First-principles data

alpha-AgSbS2 (space group C2/c) (-1.5% uniaxial strain along [001]) was studied in MACE-MPA-0 (machine-learned potential), where its average volume per atom equals 24.7 Å3/atom. As measured, unstrained AgSbS2 (C2/c) has a volume of 23.17 Å³/atom (diffraction).

Within PBEsol+D3, stannite Ag2CdSnS4 is found to have an average volume per atom of 23.4 Å3/atom.

Within r2SCAN meta-GGA, Zn3SSeTe (space group Imm2) is found to have an average volume per atom of 23.4 Å3/atom.

Within DFT (PBE), CdZnGa4O8 (space group C2/m, monoclinic) (+0.5% (001) biaxial strain) is found to have an average volume per atom of 11.4 Å3/atom.

Within MACE-MPA-0 (machine-learned potential), cubic Ni4N (-0.5% (110) biaxial strain) is found to have an average volume per atom of 10.0 Å3/atom.

Within SevenNet-0 (machine-learned potential), ordered AlSe0.5S0.5 (space group Pmn2_1, orthorhombic) is found to have an average volume per atom of 25.0 Å3/atom.

Within PET-OMat-S (machine-learned potential), In3AlAs4 (space group R3m) is found to have an average volume per atom of 28.0 Å3/atom.

ZrTaNbN3 (space group Imm2, orthorhombic) was studied in DFT-LDA, where its average volume per atom equals 10.7 Å3/atom.

Within DFT (PBE), CuAu-ordered In0.5Ga0.5Sb (space group P-4m2, tetragonal) is found to have an average volume per atom of 33.7 Å3/atom.

InGaZnO4 (space group R3m, rhombohedral) (uniaxially strained by -0.5% along [11-20]) was studied in PBE+D3(BJ), where its average volume per atom equals 12.1 Å3/atom.

Within PET-OMAD-S (machine-learned potential), Sn2GeSi7 (space group R3m) (-3% biaxial strain in the (0001) plane) is found to have an average volume per atom of 21.9 Å3/atom.

Within optB88-vdW, TaAsI (space group R3m, rhombohedral) (pressure: 1 GPa) is found to have an average volume per atom of 24.5 Å3/atom.

Within DFT (PBEsol), MnFePtNi9 (space group P4mm, tetragonal) is found to have an average volume per atom of 11.0 Å3/atom.

HfZr2NbO8 (space group P-4m2, tetragonal) (+1.5% (001) biaxial strain) was studied in PET-OMAD-S (machine-learned potential), where its average volume per atom equals 11.1 Å3/atom.

Within DFT (PBEsol), TaNiAgZn (space group P4mm, tetragonal) (pressure: 8 GPa) is found to have an average volume per atom of 13.7 Å3/atom.

RhAuCu2Zn4 (space group Pmmm, orthorhombic) was studied in DFT (PBEsol), where its average volume per atom equals 13.3 Å3/atom.

Within r2SCAN meta-GGA, Pb3Se2Te (space group P-3m1) (-0.75% biaxial strain in the (0001) plane) is found to have an average volume per atom of 30.8 Å3/atom.

Within rigid-ion Morse (force field), GdScO3 (space group Pnma) (-1.5% biaxial strain in the (001) plane) is found to have an average volume per atom of 12.5 Å3/atom. As measured, unstrained GdScO3 (Pnma) has a volume of 12.47 Å³/atom (diffraction).

FeCo2NiB2 (space group Cm, monoclinic) (-2% (010) biaxial strain) was studied in DFT (PBEsol), where its average volume per atom equals 8.3 Å3/atom.

Within MACE-MPA-0+D3(BJ) (machine-learned potential), hexagonal CdSe (uniaxially strained by -1.5% along [11-20]) is found to have an average volume per atom of 28.8 Å3/atom. When unstrained CdSe (P63mc) is measured, the volume is 28.05 Å³/atom (diffraction).

Within DFT (PBEsol), InGaScAlSe6 (space group R3, rhombohedral) is found to have an average volume per atom of 22.6 Å3/atom.

Within DFT (PBE), half-Heusler DyPtBi is found to have an average volume per atom of 26.0 Å3/atom.

Within DFT (PBE), HfTiSi2O8 (space group I-4m2, tetragonal) (+1.2% (001) biaxial strain) is found to have an average volume per atom of 10.7 Å3/atom.

Within PET-OMat-S (machine-learned potential), ScPt2In3 (space group R3m, rhombohedral) is found to have an average volume per atom of 22.5 Å3/atom.